{"formula": "ScTiSi", "sg": "#129", "case": "(001) slab, 14.3 Å thin film", "xc": "DFT (PBEsol)", "calculated electronic band gap [eV]": 0.00}
{"formula": "Zr4Ta2Si3C2", "sg": "#5", "xc": "r2SCAN meta-GGA", "calculated electronic band gap [eV]": 0.00}
{"formula": "CuCdHgGaSe4", "sg": "C2", "xc": "HSE06 hybrid DFT", "calculated electronic band gap [eV]": 0.92}
{"formula": "Cs2Ge3Te5", "sg": "#12", "xc": "HISS", "calculated electronic band gap [eV]": 0.30}
{"formula": "TaSn2S4Se2", "sg": "#8", "xc": "vdW-DF-cx", "calculated electronic band gap [eV]": 0.00}
{"formula": "BaPdP", "case": "(11-20) film, slab thickness of about 8 Å, indexed in the ordered cell, Ba atoms nearest the surface replaced with La", "xc": "HSE06 hybrid DFT", "calculated electronic band gap [eV]": 0.00}
{"formula": "SrCuZn3", "sg": "#63", "case": "(100) slab, 12.0 Å thin film", "xc": "HSEsol", "calculated electronic band gap [eV]": 0.00}
{"formula": "CdHgGeTe4", "sg": "#5", "xc": "HSE06 hybrid DFT", "calculated electronic band gap [eV]": 1.57}
{"formula": "Ba2Pt2Al3", "sg": "#12", "xc": "HSE06 hybrid DFT", "calculated electronic band gap [eV]": 0.00}
{"formula": "Zn7Ga3", "sg": "#2", "xc": "DFT (PBEsol)", "calculated electronic band gap [eV]": 0.00}
{"formula": "TiNb4", "sg": "#12", "case": "(100) slab, 13.4 Å thin film", "xc": "r²SCAN+rVV10", "calculated electronic band gap [eV]": 0.00}
{"formula": "PdNi2P", "sg": "Cmcm", "case": "(001) surface, 13.0 Å film", "xc": "DFT (PBEsol)", "calculated electronic band gap [eV]": 0.00}
{"formula": "TlO3Cl", "sg": "#160", "xc": "HSE12", "calculated electronic band gap [eV]": 6.01}
{"formula": "SrNbO3", "sg": "R-3c", "case": "(11-20) surface, 5.7 Å film", "xc": "HSE06 hybrid DFT", "calculated electronic band gap [eV]": 0.00}
{"formula": "ZrAu2", "sg": "#139", "case": "(100) slab, 7.1 Å thin film", "xc": "HISS", "calculated electronic band gap [eV]": 0.00}
{"formula": "K4Cd2PbSn", "sg": "#38", "xc": "HSE06 hybrid DFT", "calculated electronic band gap [eV]": 0.30}
{"formula": "MgY5Sc4", "sg": "#123", "case": "(110) slab, 9.7 Å thin film", "xc": "WC", "calculated electronic band gap [eV]": 0.00}
{"formula": "Zr6NbRh5", "sg": "Immm", "case": "(001) surface, 20.6 Å film", "xc": "HISS", "calculated electronic band gap [eV]": 0.00}
{"formula": "Ba2SrSi3O9", "sg": "#166", "xc": "TASK", "calculated electronic band gap [eV]": 6.10}
{"formula": "IrAl3", "sg": "Cmcm", "case": "(001) surface, 8.4 Å film", "xc": "DFT (PBEsol)", "calculated electronic band gap [eV]": 0.00}
{"formula": "α-V2O5", "sg": "Pmmn", "case": "(100) surface, 5.3 Å film", "xc": "SG4", "calculated electronic band gap [eV]": 2.48, "measured": "bulk V2O5 (orthorhombic alpha-V2O5, Pmmn): optical gap = 2.47 eV (powder, UV-Vis absorption)"}
{"formula": "CaAg", "sg": "Pm-3m", "xc": "DFT-LDA", "calculated electronic band gap [eV]": 0.00}
{"formula": "BaPdCuSb2", "sg": "#129", "case": "(100) slab, 4.7 Å thin film", "xc": "HSE06 hybrid DFT", "calculated electronic band gap [eV]": 0.00}
{"formula": "Ta5W3", "sg": "P4/mmm", "case": "(110) surface, 6.8 Å film", "xc": "HSE06 hybrid DFT", "calculated electronic band gap [eV]": 0.00}
{"formula": "FeCo2Ni2", "sg": "I4mm", "xc": "HSE06 hybrid DFT", "calculated electronic band gap [eV]": 0.00}
{"formula": "Zr3NbGa2C2", "sg": "#156", "case": "(11-20) slab, 8.1 Å thin film", "xc": "r²SCAN+D3(BJ)+SOC", "calculated electronic band gap [eV]": 0.00}
{"formula": "UPdIn", "sg": "#189", "xc": "HSE06 hybrid DFT", "calculated electronic band gap [eV]": 0.00, "measured": "band gap = 0 eV (a metal, no gap)"}
{"formula": "Sc5Ag4Zn", "sg": "#123", "case": "(101) slab, 6.6 Å thin film", "xc": "r2SCAN meta-GGA", "calculated electronic band gap [eV]": 0.00}
{"formula": "Ag5Te2S", "sg": "#15", "xc": "OFR2", "calculated electronic band gap [eV]": 0.00}
{"formula": "Rh2Sn", "sg": "#62", "case": "(110) slab, 5.0 Å thin film", "xc": "r2SCAN meta-GGA", "calculated electronic band gap [eV]": 0.00}
{"formula": "BiTeS2O", "sg": "P4/nmm", "case": "(101) surface, 11.3 Å film", "xc": "DFT (PBEsol)", "calculated electronic band gap [eV]": 0.00}
{"formula": "Sc2CoGa", "sg": "Fm-3m", "case": "(110) surface, 4.5 Å film", "xc": "HSE06 hybrid DFT", "remark": "not the ground state", "calculated electronic band gap [eV]": 0.00}